DFT results

LAK predicts that a neutral S_{Pt} center in a sheet of platinum disulfide (36-atom cell) has a valence band maximum below the vacuum level of 5.8 eV.
PBE predicts that a freestanding sheet of gallium germanium telluride has a valence band maximum below the vacuum level of 4.9 eV.
PBEsol predicts that the (010) surface of GeSiO4 in P21212 (4.7 Å film) has a valence band maximum below the vacuum level of 7.8 eV.
PBE gives the (110) face of rubidium potassium scandium hydride (Rb₂KScH₆) in Fm3̄m (9.7 Å film) a valence band maximum below the vacuum level of 4.7 eV.
PBE gives the (001) surface of AlN in Fm-3m (8.1 Å film) a valence band maximum below the vacuum level of 4.8 eV. In the lab, AlN (P63mc) shows an ionisation energy of 9.5 eV (air-exposed epitaxial film, unchanged after sputter and anneal, synchrotron ARUPS).
PBE gives the (101̄0) face of cesium thallium iodide (CsTlI₂) in P3̄m1 (9.0 Å film) a valence band maximum below the vacuum level of 5.5 eV.
HSE06@PBE gives the (10-10) surface of Cd2SSe in P63mc (7.3 Å film) a valence band maximum below the vacuum level of 6.3 eV.
r2SCAN gives the (010) face of gamma-aluminum hydride (3.7 Å film) a valence band maximum below the vacuum level of 6.5 eV.
LDA predicts that the (0001) face of alpha-gallium oxide in R3̄c (13.4 Å film) has a valence band maximum below the vacuum level of 7.2 eV.
LDA gives a freestanding sheet of Ge₂SbAlSe₅ in P3m1 (1 layer) (remark: doubtful) a valence band maximum below the vacuum level of 5.7 eV.
r2SCAN gives the (010) face of In₃PAsSb in Cm (6.5 Å film) a valence band maximum below the vacuum level of 5.1 eV.
r2SCAN gives the (100) face of rutile titanium dioxide in P4₂/mnm (13.9 Å film) a valence band maximum below the vacuum level of 8.0 eV. In experiments on TiO2 (P42/mnm), the ionisation energy is 7.67 eV (single crystal, (110) face, UPS work function plus XPS valence-band edge).
PW91 predicts that the (112̄0) face of InGaNAs in R3m (7.4 Å film) has a valence band maximum below the vacuum level of 5.1 eV.
r2SCAN gives the (112̄0) face of magnesium cadmium sulfide (MgCdS₂) in R3m (6.1 Å film) a valence band maximum below the vacuum level of 6.3 eV.
HSEsol gives the (112̄0) face of Ga₂AlAsSb₂ in P3m1 (8.6 Å film) a valence band maximum below the vacuum level of 5.3 eV.
PBE gives the (112̄0) face of CuPt-ordered In₂PAs (6.4 Å film) a valence band maximum below the vacuum level of 5.1 eV.
PBE+D3(BJ) gives a freestanding sheet of titanium tin fluoride (TiSnF₈) in Cmmm (2 layers) a valence band maximum below the vacuum level of 10.6 eV.
rev-vdW-DF2 gives a freestanding sheet of Hf₄S₅Se₃ in Cm (1 layer) a valence band maximum below the vacuum level of 6.0 eV.
PBE gives the (112̄0) face of magnesium mercury zinc telluride (MgHgZnTe₃) in P3m1 (4.5 Å film) a valence band maximum below the vacuum level of 5.4 eV.
revPBE gives a freestanding sheet of chromium(III) chloride a valence band maximum below the vacuum level of 6.7 eV.
PBEsol gives the (100) face of indium gallium nitride (InGaN₂) in Pmn2₁ (5.0 Å film) a valence band maximum below the vacuum level of 5.4 eV.
HSE06@PBE predicts that a freestanding sheet of tungsten molybdenum selenide (WMoSe₄) in C2/m (2 layers) has a valence band maximum below the vacuum level of 5.2 eV.
PBE+D3(BJ) predicts that a freestanding sheet of lead iodide in P6₃mc (1 layer) has a valence band maximum below the vacuum level of 6.3 eV.
PBE+D3(BJ) predicts that a sheet of In3GaSe4 in Cm (1 layer) (remark: doubtful) has a valence band maximum below the vacuum level of 5.9 eV.
r2SCAN+D3(BJ) gives a sheet of CdCl2 in R-3m (3 layers) a valence band maximum below the vacuum level of 8.4 eV.
HSE06 gives the (11-20) surface of CuPt-ordered GaAlAs2 in R3m (8.1 Å film) a valence band maximum below the vacuum level of 5.6 eV.
PBE predicts that a freestanding sheet of Ga₃SeS₂ has a valence band maximum below the vacuum level of 5.9 eV.
PBE+D3(BJ) predicts that a sheet of NbSeSBr2 in C2/m (2 layers) has a valence band maximum below the vacuum level of 5.4 eV.
PBE gives the (112̄0) face of Al₄PAs₂Sb in R3m (4.1 Å film) a valence band maximum below the vacuum level of 5.6 eV.
PBE0@PBE predicts that the (112̄0) face of cadmium zinc telluride (CdZnTe₂) in R3m (8.8 Å film) has a valence band maximum below the vacuum level of 6.1 eV.
r2SCAN+rVV10 gives a freestanding sheet of TiSSe in P6₃mc (2 layers) (remark: doubtful) a valence band maximum below the vacuum level of 6.4 eV.
HSE06@PBE predicts that the (112̄0) face of gallium aluminum phosphide (GaAlP₂) in P3m1 (3.9 Å film) has a valence band maximum below the vacuum level of 6.4 eV.